c-boron nitride | PET-OMAD-S (machine-learned potential) | atomic volume: 6 Å^3/atom [lab value: volume = 5.91 Å³/atom (diffraction)]
LuAl3N4 (space group P3m1) | PBEsol | atomic volume: 12 Å^3/atom
Na2AgScF6 (space group Fm-3m) | PBEsol | atomic volume: 16 Å^3/atom
NbW (space group Cmmm, No. 65), +1.5% uniaxial strain along [010] | PET-OMat-S (machine-learned potential) | atomic volume: 17 Å^3/atom
Pb<sub>2</sub>BiVO<sub>6</sub> (space group P4/mmm, No. 123) | PBE (remark: not the ground state) | atomic volume: 15 Å^3/atom [lab value: Pb2BiVO6 (Pc): volume = 16.36 Å³/atom (diffraction)]
anatase titanium dioxide (space group I4<sub>1</sub>/amd, No. 141) | GFN1-xTB (tight binding) | atomic volume: 10 Å^3/atom [lab value: volume = 11.36 Å³/atom (diffraction)]
InGa<sub>2</sub>As<sub>2</sub>Sb (space group P3m1, No. 156), -2.4% uniaxial strain along [1-100] | PBEsol | atomic volume: 26 Å^3/atom
CoNi<sub>3</sub>Ge<sub>4</sub> (space group Pm, No. 6), -3.6% biaxial strain in the (001) plane | PBEsol | atomic volume: 13 Å^3/atom
VPt<sub>2</sub>Se<sub>4</sub>Te<sub>2</sub> (space group P-3m1, No. 164), -1% biaxial strain in the (0001) plane | PBE+D3(BJ) | atomic volume: 21 Å^3/atom
hexagonal close-packed technetium | WC | atomic volume: 14 Å^3/atom [lab value: volume = 14.30 Å³/atom (diffraction)]
Hf<sub>2</sub>Ta<sub>2</sub>TiSe<sub>10</sub> (space group P3m1, No. 156), +1.5% biaxial strain in the (0001) plane | PBE+D3(BJ) | atomic volume: 23 Å^3/atom
Cu<sub>2</sub>ZnHfS<sub>4</sub> (space group I-4, No. 82), -1% uniaxial strain along [110] | PET-OMAD-S (machine-learned potential) | atomic volume: 19 Å^3/atom